DFT results

| crystal | space group | case | method | remark | result | experimental value |
|---|---|---|---|---|---|---|
| CdAl4 | R-3m | +2% [11-20] uniaxial strain | r²SCAN | doubtful | density of states within about 0.2 eV of the Fermi level 0.399 states/eV per atom | - |
| IrPd3Si4 | Pm | - | PBEsol | - | density of states within about 0.2 eV of the Fermi level 0.238 states/eV per atom | - |
| O3-sodium nickel oxide | R-3m | 5 GPa | SCAN | - | density of states within about 0.2 eV of the Fermi level 0.478 states/eV per atom; mean Fermi velocity 1.475 10⁵ m/s; spin polarisation near the Fermi level 100 %; largest spin moment on one atom 1.026 μB | NaNiO2 (monoclinic Jahn-Teller distorted layered structure, C2/m) at ambient pressure: ordered moment 1 μB (powder, for Ni, neutron diffraction) |
| AgCu2Al3 | P2/m | shear strain of +0.75% between the [100] and [010] directions | r²SCAN | - | density of states within about 0.2 eV of the Fermi level 0.293 states/eV per atom; energy relative to the unstrained cell 0.100 meV/atom; shear stress 0.268 GPa | - |
| γ-TiCu | P4/nmm | - | PBE+SOC | - | density of states within about 0.2 eV of the Fermi level 0.603 states/eV per atom; mean Fermi velocity 3.914 10⁵ m/s | - |
| Mo2NbN3 | P-3m1 | - | AM05 | - | density of states within about 0.2 eV of the Fermi level 0.638 states/eV per atom | - |
| CdSrCuO3 | Imm2 | - | PBE | - | density of states within about 0.2 eV of the Fermi level 0.120 states/eV per atom | - |
| WTiSe3Te | P3m1 | - | rev-vdW-DF2 | - | density of states within about 0.2 eV of the Fermi level 0.340 states/eV per atom | - |
| ZrNbTa2Si4 | Pmmm | 9 GPa | LAK | - | density of states within about 0.2 eV of the Fermi level 0.406 states/eV per atom | - |
| InGaNSb | Pmm2 | - | PBEsol | - | density of states within about 0.2 eV of the Fermi level 0.290 states/eV per atom; mean Fermi velocity 7.407 10⁵ m/s | - |
| SnMoS4 | P3m1 | - | rVV10 | - | density of states within about 0.2 eV of the Fermi level 0.245 states/eV per atom | - |
| LaInN2 | P4/mmm | 3 GPa | WC | - | density of states within about 0.2 eV of the Fermi level 0.330 states/eV per atom; mean Fermi velocity 3.048 10⁵ m/s | - |
| L11 PtAg | - | - | AM05 | - | density of states within about 0.2 eV of the Fermi level 0.388 states/eV per atom; mean Fermi velocity 8.541 10⁵ m/s | - |
| MnRu3B2C2 | P-6m2 | - | PBE | - | density of states within about 0.2 eV of the Fermi level 0.725 states/eV per atom | - |
| SnSSe | P6_3mc | - | PBEsol | - | density of states within about 0.2 eV of the Fermi level 0.392 states/eV per atom | - |
| HfSi | Cmmm | on the lattice of TiSi | optB88-vdW | doubtful | density of states within about 0.2 eV of the Fermi level 0.325 states/eV per atom | - |